Computed values

Compound & Space group & Method & Average volume per atom [Å3/atom] & experiment \\
\hline
triclinic YAl$_7$V$_{24}$O$_{72}$ & P$\bar{1}$ & r²SCAN & 14.8 & - \\
monoclinic Ca$_2$CuGe & P2$_1$/m & r²SCAN & 24.4 & - \\
orthorhombic KCuThS$_3$ & Cmcm & HSE & 25.4 & - \\
hexagonal NbFeGe & P$\bar{6}$2m & r²SCAN & 14.7 & - \\
rhombohedral Mn$_2$GaSbO$_6$ & R3 & r2SCANh & 11.2 & - \\
hexagonal CoIr & P$\bar{6}$m2 & r²SCAN & 12.9 & - \\
RbNb3O8 & P21/m & r²SCAN & 15.8 & - \\
tetragonal Si$_2$BAs & I$\bar{4}$2d & r2SCAN+rVV10 & 16.1 & - \\
monoclinic potassium digermanate & Cc & r2SCAN+rVV10 & 16.3 & - \\
monoclinic ditellurium pentoxide & P2$_1$ & HSE06+D3 & 13.6 & volume = 13.85 Å³/atom (diffraction) \\
zinc-blende ZnS & F$\bar{4}$3m & r2SCAN+rVV10 & 19.3 & volume = 19.78 Å³/atom (diffraction) \\
Ag3AuGa20S32 & I-42m & HSE & 22.1 & - \\